Simulation summary

## Mo3NbTi2 in R-3m, rhombohedral
mBEEF results
volume: 16.9 Å³ per atom

## alpha-O in C2/m, started as C2/c
HSE06+D3 results
volume: 18.7 Å³ per atom

## lanthanum yttrium oxide in P-6m2, hexagonal, -0.8% biaxial strain in the (0001) plane
DFT-LDA results
volume: 19.5 Å³ per atom

## Mg4NiPd7Zr4 in Cm, monoclinic
HSE06 hybrid DFT results
volume: 17.5 Å³ per atom

## Gd2S3-type Y2O3 in Pnma
r2SCAN meta-GGA results
volume: 12.8 Å³ per atom
lab value: Y2O3 (Ia-3): volume 14.87 Å³/atom (diffraction)

## HfMgO7Si2 in C2, monoclinic
SCAN+rVV10 results
volume: 11.2 Å³ per atom

## CCl3F3Si in C2/m, monoclinic
HSE06+D3 results
volume: 22.0 Å³ per atom
lab value: volume 21.24 Å³/atom (diffraction)

## neptunium monophosphide in Pm-3m, cubic
rVV10 results
volume: 20.2 Å³ per atom

## Ca2O8V3 in C2/m, monoclinic, -1.5% biaxial strain in the (001) plane
HSE06 hybrid DFT results
volume: 11.8 Å³ per atom

## AlIn5Sb6 in Pm, monoclinic
PET-MAD-S 1.6 (machine-learned potential) results
volume: 34.0 Å³ per atom

## platinum in R-3m, rhombohedral, +1% biaxial strain in the (0001) plane
PET-MAD-S 1.6 (machine-learned potential) results
volume: 15.6 Å³ per atom
lab value: unstrained Pt (Fm-3m): volume 15.08 Å³/atom (diffraction)

## BGa3Al3Sb7 in R3m
r2SCAN meta-GGA results
volume: 27.7 Å³ per atom

## CoS6Ti3 in R3, rhombohedral, R3 order with 50% unlike pairs
r2SCAN meta-GGA results
volume: 17.4 Å³ per atom

## ZnHg4Se2Te3 in I-4m2, +1% biaxial strain in the (001) plane
SOGGA results
volume: 30.7 Å³ per atom

## C7H9N in C2/c, monoclinic
rVV10 results
remark: doubtful: two programs disagree under rVV10
volume: 8.7 Å³ per atom
lab value: volume 9.41 Å³/atom (150 K, diffraction)

## O4Se2V3 in P3m1, trigonal
rVV10 results
volume: 13.1 Å³ per atom

## Co2Ta in Fd-3m, cubic
optB86b-vdW results
volume: 12.4 Å³ per atom
lab value: volume 12.59 Å³/atom (diffraction)

## C7H5NO5 in P-1, triclinic, +0.8% biaxial strain in the (100) plane
HSE06+D3 results
volume: 9.9 Å³ per atom
lab value: unstrained C7H5NO5 (P-1): volume 9.91 Å³/atom (120 K, diffraction)

## GeSb2Se6Si in R-3, rhombohedral, R-3 order with 100% unlike pairs
HSE06+D3 results
volume: 27.0 Å³ per atom

## AlFe3Ga2Gd3 in Amm2, orthorhombic
GGA-PBEsol results
remark: doubtful
volume: 17.4 Å³ per atom

## OsO3 in P6/mmm
r2SCAN meta-GGA results
volume: 10.3 Å³ per atom

## Au4V in I4/m, tetragonal, spins parallel
GGA-PBEsol results
volume: 16.3 Å³ per atom

## iron platinum in Pm-3m, cubic
SevenNet-l3i5 (machine-learned potential) results
remark: not the ground state
volume: 14.4 Å³ per atom
lab value: FePt (P4/mmm): volume 13.70 Å³/atom (diffraction)

## ordered Cd0.75Hg0.25Te in Pmm2, orthorhombic
HSE06 hybrid DFT results
volume: 35.3 Å³ per atom

## Al5NPAs3 in R3m
optPBE-vdW results
volume: 20.4 Å³ per atom

## LaO6Sc3 in Imm2, orthorhombic, -0.5% biaxial strain in the (010) plane
SevenNet-0+D3(BJ) (machine-learned potential) results
volume: 12.4 Å³ per atom

## Hf4Fe3Pt in P4/mmm
DFT-LDA results
volume: 15.1 Å³ per atom

## AlNi4Zr5 in P4/m, tetragonal, +0.8% uniaxial strain along [110]
EAM (force field) results
volume: 16.9 Å³ per atom

## NaGaBi in C2/m
GGA-PBEsol results
volume: 28.4 Å³ per atom

## Nb3Ru in Cmcm, orthorhombic
PET-OMAD-S (machine-learned potential) results
volume: 16.4 Å³ per atom

## As2CeCoNi in P4/nmm, tetragonal
SevenNet-l3i5 (machine-learned potential) results
volume: 16.3 Å³ per atom

## OSiSn3 in Cmcm, orthorhombic
MACE-MPA-0 (machine-learned potential) results
remark: doubtful: it relaxed to a cell whose proportions differ from the given one's by over 8%
volume: 20.5 Å³ per atom